DFT results

CdCaBr2 in R-3m by DFT-LDA (remark: without LO-TO splitting) → top zone-centre optical mode 260 cm-1
Cs4FrHBr4 in I4/m, ε = +3% along [100], all other strain components zero by PET-MAD-S 1.6 (machine-learned potential) (remark: without LO-TO splitting) → top zone-centre optical mode 380 cm-1
Ga3In3P4As2 in P3m1 by SCAN → calculated minimum direct band gap 0.443 eV
lutetium(III) sulfide in Pnma by DSH → calculated minimum direct band gap 1.843 eV
In2AuPd in Fm-3m by PET-OMAD-S (machine-learned potential) (remark: without LO-TO splitting) → top zone-centre optical mode 129 cm-1
Na2Tl3Br5 in C2/m by GAM → calculated band-gap energy 2.76 eV
TiNbCAs in P63mc by GGA-PBEsol → frequency of the lowest Γ-point optical mode (negative values denote imaginary frequencies) 120.0 cm-1, basal-plane ρ_e-ph at 300 K 23.85 uOhm cm, phonon-limited electrical resistivity ρ_c at 300 K 21.79 uOhm cm, electron-phonon coupling strength λ 0.144, electron mean free path (EMFP) at 300 K 16.43 nm
SnCdNa2Se4 in I-4 by GGA-PBEsol → electron effective mass 0.21 m_e
SnGe7Si4 in P1, biaxial ε_∥ = -0.8%, (001) plane by MACE-MPA-0 (machine-learned potential) → E_strain 1.436 meV per atom, average in-plane stress (tensile positive) -1.249 GPa
ZnAg2Se4 in I41/a by HSE12 → calculated band-gap energy 0.00 eV
rock-salt magnesia by GGA-PBEsol → G_H 127.6 GPa, modulus of elasticity (Hill average) 302.8 GPa, stiffness matrix element C11 300.1 GPa, stiffness matrix element C12 91.66 GPa, stiffness matrix element C44 146.0 GPa; vs experiment: shear modulus 130.3 GPa (periclase, 298 K, isotropic average), Young's modulus 310 GPa (ceramic, typical value), C11 286 GPa (periclase, single crystal, 298 K), C12 95.36 GPa, C44 148 GPa (single crystal, 298 K, adiabatic)
InZnAsTe in R3m by GGA-PBEsol → G_H 24.56 GPa, modulus of elasticity (Hill average) 63.83 GPa, stiffness matrix element C11 92.57 GPa, stiffness matrix element C12 36.78 GPa, stiffness matrix element C13 30.54 GPa
V2MoFe in Fm-3m by GGA-PBEsol (remark: without LO-TO splitting) → top zone-centre optical mode 269 cm-1
CuIrSr2N2 in Pmmm, cell parameters taken from Ca2IrCuN2 by GGA-PBEsol (remark: without LO-TO splitting) → top zone-centre optical mode 948 cm-1
wurtzite cadmium(II) oxide in P63mc, uniaxial strain ∥ [1-100]: +2% by r2SCAN meta-GGA → E_strain 0.916 meV per atom, uniaxial normal stress (compression negative) 0.805 GPa
SnTiAl4O10 in Amm2 by r2SCAN meta-GGA (remark: without LO-TO splitting) → top zone-centre optical mode 884 cm-1
LaWN3 in Pmc21 by mTASK → hole conductivity effective mass (directional harmonic mean) 0.722 m_e
InNbO4 in I41md by r2SCAN meta-GGA → volume per atom 12.4 Å^3/atom; vs experiment: InNbO4 (P2/c): volume 11.96 Å³/atom (diffraction)
MgMoTeO6 in P312 by GGA-PBEsol → incompressibility 118 GPa
ScRbCs2F6 in Fm-3m, cell parameters taken from Cs2RbAlF6 by GGA-PBEsol → ε_s 9.8
Hg4SSe2Te in C2/m, on the lattice of Sn4SSe2Te by GGA-PBEsol → calculated band-gap energy 0.00 eV
MnGa4 in Im-3m, at 8 GPa by HSE06 hybrid DFT → volume per atom 16.5 Å^3/atom
ordered ZrS1.25Te0.75 in P3m1 by r2SCAN+D3(BJ) (remark: without LO-TO splitting) → top zone-centre optical mode 331 cm-1
CuAu in Pm-3m by GGA-PBEsol → enthalpy of formation -0.05 eV atom⁻¹; vs experiment: CuAu (P4/mmm): formation enthalpy -18 kJ/mol